Computed values

Formula & Symmetry & Case & Method & Remark & Formation energy from the elements [eV/atom] & measured \\
\hline
PbSb & #123 & - & MACE-MPA-0 (machine-learned potential) & - & 0.11 & - \\
NaAlSTe & #25 & - & DFT-r2SCAN & - & -1.02 & - \\
Hf$_{2}$ZrGeO$_{8}$ & #10 & - & DFT-PBEsol & - & -3.10 & - \\
B2 AlPd & Pm-3m & - & DFT-PBE & - & -0.87 & AlPd (phase not stated): formation enthalpy -180 kJ/mol \\
TaO$_{2}$F & #123 & - & DFT-PBEsol & - & -2.87 & - \\
MnPt2Al & Fm-3m & - & PET-OMat-S (machine-learned potential) & - & -0.70 & - \\
Ba$_{3}$HfTi$_{2}$O$_{9}$ & #38 & - & LAK & doubtful: it includes the strain energy of another functional's geometry & -3.55 & - \\
Zr3TaS8 & P2/m & - & r2SCAN+D3(BJ) & - & -1.69 & - \\
B2 ZrRu & #221 & - & SCAN & - & -0.82 & formation enthalpy -137 kJ/mol (calorimetry) \\
PbSnCSe & #160 & - & MACE-MPA-0 (machine-learned potential) & doubtful: it includes the strain energy of another functional's geometry & 0.58 & - \\
ordered Hf$_{0.5}$Zr$_{0.5}$BiBr & - & atomically thin sheet & MS2 & doubtful: it includes the strain energy of another functional's geometry & -0.60 & - \\
ordered WTaS$_{0.5}$Se$_{3.5}$ & #156 & - & DFT-PBE & doubtful: it includes the strain energy of another functional's geometry & -0.70 & - \\
Sn$_{4}$Ge$_{2}$SeTe$_{5}$ & #156 & - & SevenNet-0 (machine-learned potential) & - & -0.26 & - \\
SnSSe & C2 & - & DFT (LDA) & - & -0.39 & - \\
Pb$_{5}$C$_{3}$Ge$_{2}$ & #156 & - & DFT-r2SCAN & doubtful: it includes the strain energy of another functional's geometry & 1.04 & - \\
rock salt HfN & #225 & - & PET-OMAD-S (machine-learned potential) & - & -1.94 & formation enthalpy -88.2 kcal/mol (B1, 298 K) \\
SrPbBr$_{4}$ & #129 & - & rev-vdW-DF2 & - & -1.62 & - \\
KTl$_{2}$VF$_{6}$ & #2 & - & PBE+U & - & -2.77 & - \\
CuZnAs & #216 & - & SevenNet-l3i5 (machine-learned potential) & - & 0.00 & - \\
Ga$_{3}$PNSb & #156 & - & DFT-PBEsol & - & -0.02 & - \\
Hf2Au3Ga3 & Amm2 & - & LAK & doubtful: it includes the strain energy of another functional's geometry & -0.26 & - \\
CuAu-ordered InGaP2 & P-4m2 & - & DFT-PBE & - & -0.30 & - \\
ordered InAs$_{0.25}$Sb$_{0.75}$ & #65 & - & DFT-r2SCAN & - & 0.13 & - \\
ordered W$_{0.5}$Mo$_{0.5}$S$_{1.75}$Se$_{0.25}$ & #156 & - & PET-OMat-S (machine-learned potential) & doubtful: it includes the strain energy of another functional's geometry & -0.79 & - \\